DFT results

At the GAM level, a neutral Cs vacancy in CsKCl2F2 (I4mm) (30-atom cell) shows a calculated width of the largest electronic gap close to EF of 3.099 eV and a calculated E_LUMO − E_HOMO of 0.000 eV.
Experiment gives undoped LaPO4 (P21/c) a band gap of 8.7 eV. At the PBEsol level, a neutral P interstitial in LaPO4 (lanthanum phosphate) (P6_222) (36-atom host supercell) (remark: doubtful) shows a calculated width of the largest electronic gap close to EF of 1.468 eV.
Experimentally, MgMoO4 (C2/m) has an optical gap of 4.97 eV (the energy at which the edge's Urbach tails converge, from 100 to 500 K, by optical absorption, on a single crystal). At the B3LYP level, P substituting for Mg (site 1 of 2) in beta-MgMoO4 (C2/m) (25% P) shows a calculated width of the largest electronic gap close to EF of 2.164 eV, a calculated E_LUMO − E_HOMO of 2.164 eV and a total spin moment ms of the cell of 1 μB.
According to r2SCAN, ordered Mg0.5Zn0.5Se (P1) has a calculated width of the largest electronic gap close to EF of 2.427 eV and a calculated E_LUMO − E_HOMO of 2.427 eV.